When HfSnSi$_2$O$_8$ [#71] is calculated with LAK, the formation energy is -2.74 eV/atom.
We ran GW (G0W0 from PBE) on ordered GeS$_{0.25}$Se$_{0.75}$ [#6] and found that its computed band gap is 1.29 eV. As measured, GeS0.25Se0.75 (alloy, Pnma) has a band gap of 1.27 eV (nanostructure, diffuse reflectance).
When ordered Ga$_{0.5}$Al$_{0.5}$As [#156] is calculated with PET-MAD-S 1.6 (machine-learned potential), the volume is 22.9 Å³/atom.
When Mo$_4$GaSe$_4$S$_4$ [#8] is calculated with GGA-PBEsol, the largest spin moment on one atom is 0.143 μB.